N12-SX gives the (100) face of ordered In$_{0.6}$Al$_{0.4}$P$_{0.2}$As$_{0.8}$ (Imm2) (film 8.3 angstroms in thickness) a valence band maximum below the vacuum level of 5.4 eV. PBEsol gives ZrRhPdAl intermetallic (I$\bar{4}$m2) a mean density of states in a window of roughly ±0.2 eV centred on E$_{F}$ of 0.386 states/eV per atom and a ⟨v$_{F}$⟩ of 2.604 10⁵ m/s. PBEsol predicts that zirconium on the scandium site (Zr$_{\mathrm{Sc}}$) in a sheet of scandium selenide (ScSe$_{2}$) (on 1 of 12 sublattice sites) has a valence band maximum below the vacuum level of 5.4 eV. LDA gives the (110) face of scandium palladium germanide (Sc$_{2}$Pd$_{2}$Ge$_{3}$) (Cmcm) (film 7.8 angstroms in thickness) a mean density of states in a window of roughly ±0.2 eV centred on E$_{F}$ of 0.621 states/eV per atom. r2SCAN gives a neutral calcium antisite on the tantalum site (Ca$_{\mathrm{Ta}}$) (site 2 of 2) in calcium tantalum oxide (Ca$_{3}$TaO$_{6}$) (R$\bar{3}$) (supercell size: 40 atoms) a mean density of states in a window of roughly ±0.4 eV centred on E$_{F}$ of 1.024 states/eV per atom. r2SCAN predicts that selenium on the bromine site (Se$_{\mathrm{Br}}$) (4-fold site) in RbBr$_{2}$Cl (P$\bar{1}$) (on 1 of 12 sublattice sites) has a net spin magnetization integrated over the cell of 1 μB and a highest spin magnetic moment among all atomic sites of 0.318 μB. SevenNet-l3i5 (machine-learned potential) gives Ag$_{2}$TeI$_{4}$ (I4/m) (remark: doubtful: it relaxed to a cell whose proportions differ from the given one's by over 8%) a volume of 44 Å^3/atom. LDA predicts that the (100) face of ordered PbS$_{0.6}$Se$_{0.2}$Te$_{0.2}$ (Imm2) (film 8.5 angstroms in thickness) (remark: doubtful) has a calculated minimum vertical band gap of 0.885 eV. r2SCAN gives the (110) face of cadmium zinc oxide (CdZn$_{2}$O$_{3}$) (I4/mmm) (film 9.0 angstroms in thickness) a calculated minimum vertical band gap of 1.428 eV. r2SCAN predicts that the (110) face of tantalum cobalt aluminum antimonide (Ta$_{2}$Co$_{2}$AlSb) (I$\bar{4}$2d) (film 6.1 angstroms in thickness) has a work function Φ of 4.3 eV. OFR2 gives antimony on the zirconium site (Sb$_{\mathrm{Zr}}$) in CdI2-type ZrTe$_{2}$ (on 1 of 9 sublattice sites) (remark: doubtful: it includes the strain energy of another functional's geometry) a substitution energy E$_{sub}$ of 3.1 eV. PBEsol gives the (001) face of monoclinic Y$_{2}$O$_{3}$ (C2/m) (film 5.6 angstroms in thickness) a valence band maximum below the vacuum level of 3.0 eV. PBEsol predicts that a neutral F vacancy (site 3 of 3) in CsY2F7 (Cmmm) (40-atom cell, from the pure elements) has an E$_{f}$ of 6.4 eV. PBEsol gives chlorine on the selenium site (Cl$_{\mathrm{Se}}$) in AgAlSSe (I2$_{1}$2$_{1}$2$_{1}$) (on 1 of 8 sublattice sites) a calculated largest eigenvalue gap in the neighborhood of the Fermi level of 1.143 eV and a calculated energy gap between occupied and unoccupied states of 0.000 eV. r2SCAN predicts that the (010) surface of Ba4SiCl4 (C2/m) (9.3 Å film) has an electron affinity χ of 1.7 eV. PBEsol gives rhodium on the iron site (Rh$_{\mathrm{Fe}}$) in full-Heusler FeCo$_{2}$Ga (on 1 of 8 sublattice sites) a mean density of states in a window of roughly ±0.4 eV centred on E$_{F}$ of 0.556 states/eV per atom, a degree of spin polarisation around E$_{F}$ of -11.87 %, a net spin magnetization integrated over the cell of 37.18 μB and a highest spin magnetic moment among all atomic sites of 2.742 μB. r2SCAN predicts that selenium on the antimony site (Se$_{\mathrm{Sb}}$) (site 2 of 2) in Ga$_{6}$P$_{3}$AsSb$_{2}$ (P3m1) (on 1 of 6 sublattice sites) has an a-axis lattice constant of 4.041 Å, a c lattice constant of 19.80 Å, a mean distance between the dopant and its 4 nearest neighbours of 2.552 Å and a per-atom volume change ΔV/V$_{0}$ of -0.474 %. PBEsol gives Pt$_{3}$AgCu$_{8}$ intermetallic (C2/m) a mean density of states in a window of roughly ±0.4 eV centred on E$_{F}$ of 0.446 states/eV per atom, a Voigt–Reuss–Hill shear modulus of 57.52 GPa, a polycrystalline Young's modulus (Hill) of 156.9 GPa, a Hill-averaged Poisson ratio of 0.364, a longitudinal wave velocity of the polycrystalline aggregate of 4.547 km/s and a polycrystalline shear wave velocity of 2.102 km/s. HSE06 predicts that iridium on the rhodium site (Ir$_{\mathrm{Rh}}$) (site 3 of 3) in Y$_{4}$Rh$_{3}$Pd intermetallic (P4/mmm) (on 1 of 12 sublattice sites) has a mean density of states in a window of roughly ±0.4 eV centred on E$_{F}$ of 0.426 states/eV per atom. r2SCAN+SOC predicts that hafnium on the zirconium site (Hf$_{\mathrm{Zr}}$) in zirconium tantalum silicide (ZrTa$_{2}$Si$_{2}$) (P4/mbm) (on 1 of 6 sublattice sites) has a substitution energy E$_{sub}$ of -0.1 eV. r2SCAN+SOC predicts that S substituting for As in CdSnGePAs (P1) (1 in 7) (remark: doubtful: it includes the strain energy of another functional's geometry) has a substitution energy E$_{sub}$ of -0.3 eV. evGW@r2SCAN gives selenium on the oxygen site (Se$_{\mathrm{O}}$) (site 4 of 4) in β-Li$_{3}$TaO$_{4}$ (C2/c) (on 1 of 16 sublattice sites) a calculated largest eigenvalue gap in the neighborhood of the Fermi level of 5.357 eV and a calculated energy gap between occupied and unoccupied states of 5.357 eV. Measurements on undoped Li3TaO4 (C2/c) find a smallest direct gap of 4.85 eV (diffuse reflectance). r2SCAN+SOC gives zinc on the germanium site (Zn$_{\mathrm{Ge}}$) in lanthanum aluminum germanide (La$_{3}$Al$_{4}$Ge$_{2}$) (C2/m) (on 1 of 6 sublattice sites) a substitution energy E$_{sub}$ of 0.9 eV. HSE06 predicts that a neutral nitrogen antisite on the carbon site (N$_{\mathrm{C}}$) in Mg$_{2}$Zr$_{4}$CN (P$\bar{3}$m1) (supercell size: 32 atoms) has a mean density of states in a window of roughly ±0.4 eV centred on E$_{F}$ of 0.425 states/eV per atom. BLYP gives neutral nitrogen in an interstitial position (N$_{\mathrm{i}}$) in Mg$_{2}$Ir$_{3}$Zn$_{3}$ intermetallic (Amm2) (supercell size: 24 atoms) a mean density of states in a window of roughly ±0.4 eV centred on E$_{F}$ of 0.493 states/eV per atom. PBEsol gives a neutral missing silver atom (V$_{\mathrm{Ag}}$) (site 2 of 4) in Ag$_{7}$Cu intermetallic (P4/mmm) (32-atom supercell, Cu-rich conditions) an E$_{f}$ of 1.0 eV. HSE06@PBE gives zinc-blende GeC (F-43m) a calculated energy band gap of 2.4 eV. RS-DDH gives selenium on the oxygen site (Se$_{\mathrm{O}}$) (site 3 of 4) in hexagonal YGaO$_{3}$ (P6$_{3}$cm) (on 1 of 18 sublattice sites) a calculated largest eigenvalue gap in the neighborhood of the Fermi level of 4.312 eV and a calculated energy gap between occupied and unoccupied states of 4.312 eV. PBEsol+DMFT predicts that the (001) face of CrAsTe (P2$_{1}$3) (film 6.3 angstroms in thickness) has a largest persistent d-electron local moment in the paramagnet of 3.202 μB and a largest instantaneous d-shell magnetic moment of 3.462 μB. PBEsol predicts that the (110) face of TiGeO$_{4}$ (C2/m) (film 10.5 angstroms in thickness) has an E$_{surf}$ of 0.7 J/m2. r2SCAN predicts that the (110) face of V$_{5}$W$_{4}$Cr intermetallic (P4/mmm) (film 6.4 angstroms in thickness) has an E$_{surf}$ of 3.2 J/m2. r2SCAN gives the (0001) face of molybdenum indium sulfide (Mo$_{3}$InS$_{3}$) (P6$_{3}$/m) (film 8.8 angstroms in thickness) a mean NN distance of 2.491 Å, a distance between the top and bottom atomic planes of the slab of 6.866 Å and a minimum interatomic distance of 2.408 Å.